crystal; symmetry; case; experiment; method; remark; result
MnFeCo3Ni3; Cccm; -1% biaxial strain in the (001) plane; -; MEAM (force field); -; "energy difference ΔE with respect to the unstrained lattice 1.786 meV per atom; average in-plane normal stress (+ tensile, − compressive) -2.576 GPa"
magnesium bismuth oxide MgBi₂O₄; C2/m; -; -; LAK; doubtful; directionally averaged hole effective mass (harmonic mean) 1.024 m₀
Hf6NiPt; Pm-3; on the lattice of Nb6NiPt; -; DFT-r2SCAN; -; "average nearest-neighbor distance 2.607 angstrom; Hf-site bond length averaged over the 14 nearest neighbours 2.978 angstrom"
TiAg₂Al₅ intermetallic; I4/mmm; -; -; r2SCAN+rVV10; -; near-Fermi-level density of states (DOS, window half-width ≈ 0.2 eV) 0.237 states/eV per atom
silver copper sulfide Ag₃CuS₂; I4₁/a; (001) plane strained biaxially by +0.8%; -; DFT-r2SCAN; -; "absorption edge at α = 10 μm⁻¹ 2.099 eV; spectral reflectance at 589 nm 34.19 %; index of refraction at 589 nm 3.751; index of refraction at 193 nm 1.716; k at 193 nm 1.692"
CaCoNiGa₂ intermetallic; P4₂/mmc; constrained to the CaCoNiSi₂ lattice; -; DFT-r2SCAN; -; "average nearest-neighbor distance 2.440 angstrom; Ga-site bond length averaged over the 5 nearest neighbours 2.333 angstrom"
Cr2VNb2N5; P1; P1 order; -; MACE-MPA-0 (machine-learned potential); -; "Hill-averaged shear modulus G_H 76.10 GPa; polycrystalline Young's modulus (Hill) 203.7 GPa; maximum zone-centre vibrational frequency of the computational cell 546.0 1/cm; energy relative to the C2/m ordering -16.98 meV per atom; Poisson's ratio (Voigt–Reuss–Hill average) 0.339; isotropic aggregate V_P 6.615 km/s"
SrAgSn intermetallic; P-62m; -; -; PET-MAD-S 1.6 (machine-learned potential); without LO-TO splitting; highest Γ-point phonon frequency 136 1/cm
yttrium cobalt boride YCo₃B₂; P6/mmm; -; volume = 11.11 Å³/atom (diffraction); SevenNet-l3i5 (machine-learned potential); -; atomic volume 11 Å^3/atom
SnPb₅S₅Te; P3m1; (0001) plane strained biaxially by -0.5%; -; rev-vdW-DF2; -; "near-Fermi-level density of states (DOS, window half-width ≈ 0.4 eV) 0.067 states/eV per atom; energy difference ΔE with respect to the unstrained lattice 0.354 meV per atom; average in-plane normal stress (+ tensile, − compressive) -0.336 GPa"
Ir₄Au₅ intermetallic; I4/mmm; -; -; DFT-r2SCAN; -; enthalpy of formation 0.3 eV/atom
Sc₂LuMg₃N₃O₃; C2/m; -; -; SevenNet-0 (machine-learned potential); -; atomic volume 11 Å^3/atom
NiZr₂GeSi; C2/m; (001) plane strained biaxially by +2.4%; -; HISS; -; calculated VBM–CBM gap 0.0 eV
Pd9Ni2Au; P4/mmm; -; -; DFT (LDA); -; "near-Fermi-level density of states (DOS, window half-width ≈ 0.4 eV) 1.562 states/eV per atom; spin polarisation near the Fermi level -26.43 %; maximum local spin moment 0.750 μB"
Pt3Cu2; R-3m; -; -; DFT-PBEsol; -; "near-Fermi-level density of states (DOS, window half-width ≈ 0.2 eV) 0.826 states/eV per atom; Hill-averaged shear modulus G_H 85.25 GPa; polycrystalline Young's modulus (Hill) 228.9 GPa; C11 412.5 GPa; C12 177.1 GPa; C13 162.5 GPa"
CF₄ phase II; -; at p = 6 GPa; -; r2SCAN+D3(BJ); -; calculated VBM–CBM gap 11.3 eV
Cd₄Rb₃CsO₂S₄; P1; -; -; DFT-r2SCAN; -; average electron effective mass 0.28 m₀
AlSCl; R3m; -; -; DD-r2SCANH; -; "absorption edge at α = 10 μm⁻¹ 7.482 eV; spectral reflectance at 589 nm 9.050 %; index of refraction at 589 nm 1.861; k at 589 nm 0.000; index of refraction at 193 nm 2.266; k at 193 nm 0.002"
RbKNaAs; P63mc; -; -; SOGGA; -; "C44 9.20 GPa; Poisson's ratio (Voigt–Reuss–Hill average) 0.244; isotropic aggregate V_P 3.235 km/s; isotropic aggregate V_S 1.882 km/s; elastic Debye temperature θ_D 193.2 K"
SrGe₄Se₄S; Immm; -; -; DFT-PBEsol; doubtful; average electron effective mass 0.11 m₀
VPd₅ intermetallic; Cmmm; -; -; DFT (LDA); -; "near-Fermi-level density of states (DOS, window half-width ≈ 0.2 eV) 1.024 states/eV per atom; spin polarisation near the Fermi level 35.86 %; maximum local spin moment 0.755 μB"
C₆H₈B₂O₄; P-1; -; -; r2SCAN+rVV10; doubtful: it includes the strain energy of another functional's geometry; enthalpy of formation -0.8 eV/atom
V₂WS₂Se₄; P3m1; ferromagnetic order; -; rev-vdW-DF2; -; "lattice parameter a 3.255 angstrom; cell parameter along the c axis 19.47 angstrom; crystal density 6.189 g cm⁻³; average nearest-neighbor distance 2.463 angstrom"
vanadium telluride VTe₂; P6₃mc; at p = 1 GPa; -; PBEsol+DMFT; -; "largest screened d-shell local moment in the paramagnetic phase 0.876 μB; largest unscreened (instantaneous) d-shell local moment 2.101 μB; quasi-particle mass in units of the bare band mass 1.813"
CaAu4In2; I4/mmm; -; -; DFT-HSE06; -; atomic volume 21 Å^3/atom
Zn₃SSe₂; P3m1; -; -; DFT (LDA); -; calculated VBM–CBM gap 1.4 eV
TaW3Ni2; Cmmm; -; -; DFT-r2SCAN; -; enthalpy of formation 0.0 eV/atom
zinc selenide ZnSe; R3m; -; ZnSe (F-43m): volume = 22.55 Å³/atom (diffraction); Stillinger-Weber (force field); -; atomic volume 23 Å^3/atom
lanthanum silver gold oxide La₆AgAuO₁₂; C2/m; (001) plane strained biaxially by -4.5%; -; MACE-MPA-0 (machine-learned potential); -; atomic volume 15 Å^3/atom
TaCu intermetallic; R-3m; -; -; DFT-HSE06; -; calculated VBM–CBM gap 0.0 eV
Y₅Ge₂O₁₂; C2/m; -1.2% uniaxial strain parallel to [100]; -; DFT-r2SCAN; -; "maximum distance from Y to its first-shell neighbors 2.373 angstrom; average lateral strain 0.408 %"
Cl; Cmce; at 3 GPa; -; QSGW; -; calculated VBM–CBM gap 6.4 eV